We ran WC on the (11-20) surface of Zn2SeTe (P3m1) (4.1 Å film) and found that its EA is 2.95 eV.
We ran RPBE on a two-dimensional crystal of HfZrTiSe$_{6}$ (hafnium zirconium titanium selenide) (R3) (2-layer stack) and found that its calculated energy band gap is 0.00 eV.
We ran DFT (r2SCAN) on a (0 1 0)-oriented surface of BaZnF$_{4}$ (barium zinc fluoride) (Cmc2$_{1}$) (7.3 Å thick layer) and found that its ionization potential (IP) is 7.63 eV.
We ran HSE06@PBE on LiBO$_{2}$ (0 1 0) (P2$_{1}$/c) (6.6 Å thick layer) and found that its EA is 0.89 eV.
We ran DFT (PBE) on a (1 1 0)-oriented surface of LaNiSi (lanthanum nickel silicide) (I4$_{1}$md) (4.4 Å thick layer) and found that its calculated energy band gap is 0.00 eV. Experimentally, bulk LaNiSi (I41md) has a band gap of 0 eV (a metal, no gap).
We ran HSE06@PBE on trigonal LiNbO$_{3}$ (11$\bar{2}$0) (10.3 Å thick layer) and found that its calculated energy band gap is 5.06 eV. When bulk LiNbO3 (R3c) is measured, the optical gap is 3.8 eV (single crystal, approximate, absorption edge at 330 nm).
We ran DFT (r2SCAN) on ilmenite CoTiO$_{3}$ (0001) (14.0 Å thick layer) and found that its maximum local spin moment is 2.530 μ_B.
We ran HSE06@PBE on the (001) surface of moganite (SiO2) (C2/c) (3.4 Å film) and found that its calculated energy band gap is 6.61 eV. Experiment gives bulk SiO2 (phase not stated) a band gap of 9.0 eV (300 K).
We ran PET-OMat-S (machine-learned potential) on a neutral Si$_\text{i}$ center in trigonal BaSi$_{2}$ (Si-rich limit, 54-atom supercell) and found that its E$_{f}$ is 2.43 eV.
When a neutral Si vacancy in ScYSi2O7 (C2) (33-atom cell, from the pure elements) is calculated with DFT (PBE), the E$_{f}$ is 15.02 eV.
When Ta2Nb2C3 (R3m) is calculated with DFT (PBE), the calculated energy band gap is 0.00 eV.
When a neutral V$_\text{Cl}$ center (6-fold site) in Li$_{6}$MgCl$_{8}$ Suzuki phase (30-atom supercell, elemental reference states) is calculated with DFT (r2SCAN) (remark: doubtful: it includes the strain energy of another functional's geometry), the E$_{f}$ is 5.05 eV.
We ran PET-OMat-S (machine-learned potential) on WP (tungsten phosphide) (I4$_{1}$md) and found that its cell volume per atom is 14.7 Å³ per atom. In experiments on WP (Pnma), the volume is 14.39 Å³/atom (diffraction).
We ran DFT (PBEsol) on Au2O3 (Fdd2) and found that its calculated smallest direct gap is 1.186 eV.
When intermetallic Na$_{2}$AgSn (P6$_{3}$/mmc) is calculated with DFT (PBE), the cell volume per atom is 26.7 Å³ per atom.
When InGa$_{3}$As$_{3}$Sb (0 1 0) (Cm) (10.4 Å thick layer) is calculated with PET-OMAD-S (machine-learned potential), the surface energy σ is 0.52 J m-2.
We ran DFT (r2SCAN) on HfTiNbN$_{3}$ (hafnium titanium niobium nitride) (Imm2) and found that its enthalpy of formation is -1.66 eV/atom.
When a (1 0 0)-oriented surface of ZrTiSi$_{2}$ (zirconium titanium silicide) (Pmn2$_{1}$) (5.6 Å thick layer) is calculated with DFT (PBE), the electron work function is 3.87 eV.
We ran optB88-vdW on SnPtSe4 (C2/m) (remark: doubtful: it includes the strain energy of another functional's geometry) and found that its enthalpy of formation is -0.36 eV/atom.
We ran WC on a B$_\text{C}$ center in K$_{2}$PtC$_{2}$ (potassium platinum carbide) (P$\bar{3}$m1) (with 25% boron) and found that its calculated largest spacing between adjacent energy levels near the Fermi level is 0.572 eV and its calculated HOMO-LUMO energy gap ΔE$_{HL}$ is 0.000 eV.
When YLuSi2O7 (C2) is calculated with DFT (PBEsol), the ρ$_{calc}$ is 5.130 g/cc, the avg. NN distance r$_{NN}$ is 1.740 angstrom, the length of lattice vector a is 6.798 angstrom, the lattice constant b is 8.884 angstrom, the c-axis length is 4.732 angstrom and the β (conventional cell) is 101.9 °.
We ran DFT (r2SCAN) on intermetallic MnAu$_{4}$ (1 1 0) (I4/m) (4.6 Å thick layer) (remark: doubtful: it includes the strain energy of another functional's geometry) and found that its surface energy σ is 1.09 J m-2.
When a neutral v$_\text{O}$ center (next to 2 Mn and 1 V) in MnVO$_{4}$ (manganese vanadium oxide) (Pmn2$_{1}$) (24-atom supercell, elemental reference states) is calculated with DFT (PBE), the E$_{f}$ is 2.71 eV.
When δ-HfN (0 0 1) (6.7 Å thick layer) is calculated with DFT (PBE), the near-Fermi-level density of states (DOS, window half-width ≈ 0.2 eV) is 0.322 states/eV per atom.
When a neutral Ta$_\text{W}$ center in intermetallic TaW (Pm$\bar{3}$m) (32-site supercell) is calculated with DFT (PBE), the mean outward displacement of first-shell atoms from the defect site is 0.027 angstrom and the largest displacement magnitude among host-lattice atoms is 0.027 angstrom.
We ran DFT (PBEsol) on CoNiGeSi (P2$_{1}$) and found that its near-Fermi-level density of states (DOS, window half-width ≈ 0.2 eV) is 0.447 states/eV per atom.
When tetragonal SnP (1 0 0) (7.7 Å thick layer) is calculated with PW91 (remark: doubtful: it includes the strain energy of another functional's geometry), the surface energy σ is 0.61 J m-2.
When a neutral V$_\text{Sn}$ center in GaSnTe$_{2}$ (gallium tin telluride) (P4/mmm) (32-site supercell) is calculated with DFT (PBEsol), the near-Fermi-level density of states (DOS, window half-width ≈ 0.4 eV) is 0.480 states/eV per atom.
When alpha-Cr (0 0 1) (5.6 Å thick layer) is calculated with rev-vdW-DF2 (remark: doubtful), the electron work function is 4.38 eV. Measurements on Cr (Im-3m) find a work function of 4.4 eV (Richardson-Dushman fit, thermionic emission).
When the (010) surface of InAlN2 (Pmc21) (17.4 Å film) is calculated with DFT (PBE), the EA is 4.18 eV.
We ran DFT (PBE) on NiO (Fm-3m) (remark: not the ground state) and found that its cell volume per atom is 9.3 Å³ per atom. When it is measured, the volume is 9.11 Å³/atom (diffraction).
We ran DFT (PBEsol) on a (111) film of Mo (about 10 Å thick) and found that its length of lattice vector a is 4.427 angstrom, its avg. NN distance r$_{NN}$ is 2.565 angstrom and its vertical distance between the top and bottom atoms is 8.511 angstrom.